| Crystal | Symmetry | System | experimental value | Method | Theoretical direct gap Eg,dir [eV] |
|---|---|---|---|---|---|
| Y3Si6N11 | P4bm | - | - | HSE06@PBE | 4.490 |
| HfZrGe2O8 | I-4 | +1.5% biaxial strain in the (001) plane, other dimensions held | - | PBEsol | 3.905 |
| perovskite SrTaNO2 | I4/mcm | - | optical gap 2.1 eV (powder, diffuse reflectance onset) | HSE06+D3(BJ) | 2.101 |
| MgZnSi2N4 | Pc | +3.6% shear strain between [010] and [001] | - | HSE06@PBE | 5.234 |
| rock-salt PbSe | - | - | smallest direct gap 0.29 eV (rocksalt, 300 K, direct) | HSE03 | 0.586 |
| tetragonal SnHf2SiO8 | I-4m2, tetragonal | +2.4% strain applied along the [110] axis | - | HSE06@PBE | 5.102 |
| rock-salt BaO | Fm-3m | - | smallest direct gap 3.98 eV (NaCl type, single crystal, 2 K, direct gap at X point) | r²SCAN | 2.387 |
| rhombohedral YNaS2 | R-3m, rhombohedral | - | - | PBE0@PBE | 5.002 |
| SnC | P3m1 | - | - | HSE06@PBE | 1.609 |
| trigonal ordered Mg0.25Zn0.75Te | P3m1, trigonal | - | Mg0.25Zn0.75Te (alloy, F-43m): band gap 2.4 eV (UV-vis-NIR transmittance) | HSE06@PBE | 1.988 |
| vacancy-ordered double perovskite K2PtBr6 | Fm-3m | -1.5% biaxial strain in the (001) plane | - | LDA | 0.596 |
| 2H-SiC | - | ε_biax = -1.5% in the (0001) plane | unstrained SiC (cubic, F-43m): smallest direct gap 6.0 eV (300 K) | LDA | 4.090 |